| crystal | symmetry | system | theory | result | experiment |
|---|---|---|---|---|---|
| Fe2(TeO3)3 (ferric tellurite) | Pnma, No. 62 | - | r²SCAN | site magnetic moment (max.) 3.86 μ_B; spontaneous magnetization 0.00 T; lowest energy among non-FM spin configurations, referenced to FM -102.9 meV per magnetic atom | Fe2(TeO3)3 (phase not stated): ordered moment 4.6 μB (for Fe, helical structure, plane normal along c, neutron diffraction) |
| OsW7Sb16O48 | P1, No. 1 | - | r2SCANh | calculated band-gap energy 1.66 eV | - |
| Os9Cu7Zn2H2 | P3m1, No. 156 | spin-paired calculation | r²SCAN | calculated band-gap energy 0.00 eV | - |
| NiMnO3 | C2/m, No. 12 | - | r2SCAN+U | site magnetic moment (max.) 2.69 μ_B; spontaneous magnetization 0.68 T; lowest energy among non-FM spin configurations, referenced to FM -30 meV per magnetic atom | NiMnO3 (R-3): ordered moment 2.2 μB (for Mn, neutron diffraction); NiMnO3 (ilmenite, R-3): saturation magnetisation 0.126 T (298 K) |
| CsNiV3O9 | P-6c2 | - | HSE06 | calculated band-gap energy 3.92 eV | - |
| ZrVBi | I4/mmm, No. 139 | - | r2SCAN+rVV10 | site magnetic moment (max.) 1.11 μ_B; spontaneous magnetization 0.00 T; absolute spin polarisation at the Fermi level 0.00 %; lowest energy among non-FM spin configurations, referenced to FM -19 meV per magnetic atom | - |
| LiGaGe2N4 | I-4, No. 82 | - | DD-RSH-CAM with spin-orbit coupling | calculated energy by which the lowest direct gap exceeds the band gap with the DD-RSH-CAM functional 0.00 eV | - |
| ordered LiTa0.5Nb0.5O3 | R3, No. 146 | - | HSE06 | calculated smallest valence-to-conduction band separation at the same k-point 5.16 eV | - |
| CuMgZnTe3 | P-1, No. 2 | - | r2SCAN+rVV10 | shear modulus of elasticity 14 GPa; elastic modulus 36 GPa | - |
| GeTa4O12 | I-4, No. 82 | - | r²SCAN | shear modulus of elasticity 78 GPa; elastic modulus 201 GPa | - |
| ZnCo2F6 | P4_2/mnm, No. 136 | ion: F, by: vacancy, directions: 3 | HSE06 (on a learned potential's structures, which DFT didn't relax again where its forces were small, with any size correction from that potential's own relaxations, and in HSE06's lattice) | activation energy for fluorine migration in all three dimensions by the vacancy mechanism, calculated with HSE06 0.64 eV | - |
| NaB5C | P4mm, No. 99 | - | derived from HSE06, and from the study of doping limits (r2SCAN, against HSE06's band edges) | energy difference between the n-type and p-type doping limits 2.32 eV | - |
| Cu2HgSnTe4 | Pmn21 | - | r2SCAN+rVV10 | bulk modulus B0 51 GPa | - |
| Mg24HgZn7O32 | P4/mmm, No. 123 | - | r²SCAN | mean atomic volume 9.6 Å^3/atom | - |
| anatase titanium(IV) oxide | - | (101) surface | r2SCAN+rVV10 | semilocal ionisation potential IP = E_vac − EV 7.60 eV; electron affinity at the semilocal level 5.09 eV | ionisation energy 8.07 eV ((101) face, photoelectron spectroscopy); TiO2 (anatase, I41/amd): electron affinity 3.9 eV |
| GeS | R-3 | - | r2SCAN+rVV10 | mass density 3.63 g/cm³; formation energy ΔEcp relative to the most competing phases 52 meV atom⁻¹; cohesive energy per atom 3.82 eV atom⁻¹ | GeS (Pnma): cohesive energy 715 kJ/mol (heats of formation); GeS (amorphous): density 3.31 g/cm³ (freshly precipitated powder) |
| Ca2MnSnO6 | P2_1/c, No. 14 | (100) surface | r2SCAN+U | surface energy 1.43 J m⁻² | - |
| KGaZrSe4 | C2/m | - | HSE06 | mean atomic volume 30.2 Å^3/atom | - |
| Ba2YMoO6 | C2/m | - | r2SCAN+U | site magnetic moment (max.) 0.52 μ_B; spontaneous magnetization 0.00 T; lowest energy among non-FM spin configurations, referenced to FM -12 meV per magnetic atom | - |
| TeO2 | P41212 | - | r2SCAN+rVV10 | total magnetic moment per atom 0.00 μB per atom | - |
| Y4GaTe3 | I-43m, No. 217 | - | r²SCAN | shear modulus of elasticity 35 GPa; elastic modulus 88 GPa | - |
| SnMoO4 | P213 | - | r²SCAN | mass density 4.71 g/cm³; formation energy ΔEcp relative to the most competing phases 98 meV atom⁻¹; cohesive energy per atom 5.27 eV atom⁻¹ | - |
| Ir2ZrAl | P4/mmm, No. 123 | (111) surface | r²SCAN | work function φ 4.29 eV | - |
| FeMoO4 (ferrous molybdate) | P-43m, No. 215 | - | HSE06 | total magnetic moment per atom 0.00 μB per atom | - |